Calculated properties

Q: What does SevenNet-l3i5 (machine-learned potential) give for NbRbSe3 [Amm2] (remark: without LO-TO splitting)?
A: The top optical phonon is 264 cm-1.

Q: What does rigid-ion Morse (force field) give for h-magnesium oxide (8 GPa) (remark: without LO-TO splitting)?
A: The top optical phonon is 659 cm-1.
In the lab, MgO (rocksalt, Fm-3m) at ambient pressure shows a highest zone-centre phonon of 396 cm⁻¹ (single crystal, 300 K, infrared spectroscopic ellipsometry).

Task: estimate the DFT (PBEsol) result for AsGaN2 [P3m1] (remark: without LO-TO splitting).
Answer: top optical phonon 737 cm-1

Q: What does DFT (PBEsol) give for MgCaGe [F-43m] (-3% (111) biaxial strain) (remark: without LO-TO splitting)?
A: The top optical phonon is 242 cm-1.

Q: What does MACE-MPA-0 (machine-learned potential) give for FeCo3 [Pm-3m] (remark: without LO-TO splitting)?
A: The top optical phonon is 216 cm-1.

Q: What does PET-MAD-S 1.6 (machine-learned potential) give for a two-dimensional crystal of nickel dioxide (in-plane strain: -1.5%, biaxial) (remark: without LO-TO splitting)?
A: The top optical phonon is 674 cm-1.

Task: estimate the PET-OMat-S (machine-learned potential) result for SnMnAg2 [Fm-3m] (remark: without LO-TO splitting).
Answer: top optical phonon 137 cm-1

Q: What does SevenNet-l3i5 (machine-learned potential) give for AuCuPtSn [F-43m] (remark: without LO-TO splitting)?
A: The top optical phonon is 137 cm-1.

Task: estimate the DFT (PBE) result for smithsonite (zinc carbonate) [R-3c] (remark: without LO-TO splitting).
Answer: top optical phonon 1369 cm-1
In the lab, ZnCO3 (R-3c) shows a highest zone-centre phonon of 1408 cm⁻¹ (powder, Raman).

Task: estimate the PET-OMat-S (machine-learned potential) result for CdHgSSe [R3m] (remark: without LO-TO splitting).
Answer: top optical phonon 240 cm-1

Task: estimate the PET-MAD-S 1.6 (machine-learned potential) result for Al3InB2N6 [P3m1] (remark: without LO-TO splitting).
Answer: top optical phonon 1188 cm-1

Q: What does PET-OMAD-S (machine-learned potential) give for In4SbP3 [P-43m] (remark: without LO-TO splitting)?
A: The top optical phonon is 297 cm-1.

Q: What does DFT (PBEsol) give for sapphire (alumina) (15 GPa) (remark: without LO-TO splitting)?
A: The top optical phonon is 803 cm-1.
In the lab, Al2O3 (corundum, R-3c) at ambient pressure shows a highest zone-centre phonon of 751 cm⁻¹ (ceramic, Raman backscattering).

Q: What does MACE-MPA-0 (machine-learned potential) give for ZrMg2GeO6 [R3] (remark: without LO-TO splitting)?
A: The top optical phonon is 653 cm-1.

Task: estimate the GFN1-xTB (tight binding) result for In5PAs4 [Cm] (remark: without LO-TO splitting).
Answer: top optical phonon 329 cm-1

Q: What does AM05 give for zinc-blende SiGe (remark: without LO-TO splitting)?
A: The top optical phonon is 411 cm-1.
In the lab, Si0.5Ge0.5 (diamond-type random alloy, Fd-3m) shows a highest zone-centre phonon of 490 cm⁻¹ (film, 300 K, Raman scattering).